When monoclinic SrAuNaSe₂ (P2/c, no. 13) is calculated with r2SCAN, the ε(0) is 10.0.
When rhombohedral BaSbO₃ (R3, no. 146) (keeping the BaBiO₃ lattice) is calculated with r2SCAN (remark: without LO-TO splitting), the ω_max(Γ) is 662 1/cm. Measurements on unstrained BaSbO3 (breathing-distorted cubic perovskite, Fm-3m) find a highest zone-centre phonon of 672 cm⁻¹ (powder, Raman scattering).
We ran r2SCAN on trigonal AuScSe₂ (P3̄m1, no. 164) and found that its harmonic average of the effective mass of holes over crystal directions is 0.237 m₀.
When wurtzite GaP (P6₃mc, no. 186) ((112̄0) plane strained biaxially by +3%) is calculated with GFN1-xTB (tight binding), the average volume per atom is 23.5 A^3/atom. Experimentally, unstrained GaP (F-43m) has a volume of 20.24 Å³/atom (diffraction).